## ε-InSe
GW (G₀W₀@PBE) results
calculated band gap: 0.86 eV
expt.: band gap = 1.31 eV (4 K, near-band-edge photoluminescence peak)

## SnHfSi2O8 (Immm)
MACE-MPA-0 (machine-learned potential) results
remark: without LO-TO splitting
highest Γ-point phonon frequency: 845 cm⁻¹

## Nb3MoS8 (Cm), +2.4% biaxial strain in the (100) plane, other dimensions held
DFT (PBE) results
density of states N(E) averaged over approximately EF ± 0.4 eV: 0.530 states/eV per atom

## ordered YSc0.5In0.5N2 (P2/m), -0.5% biaxial strain in the (010) plane
DFT (PBEsol) results
lowest q = 0 optical phonon frequency ν_opt (minus sign if imaginary): 107.3 cm⁻¹